Simulation summary

When MgGeO3 ilmenite is calculated with HSE06+D3, the calculated bandgap is 6.25 eV. Experiment gives MgGeO3 (Pbca) an optical gap of 5.68 eV (polycrystal, 295 K, diffuse reflectance). We ran r2SCAN+rVV10 on KTi2OTe2 in P4/mmm and found that its highest magnetic moment on any atom is 0.64 μ_B, its magnetic polarization J is 0.00 T, its abs((N_↑ − N_↓)/(N_↑ + N_↓)) at EF is 0.00 % and its energy gain of the FM state over the most stable alternative spin configuration is -61 meV per magnetic atom.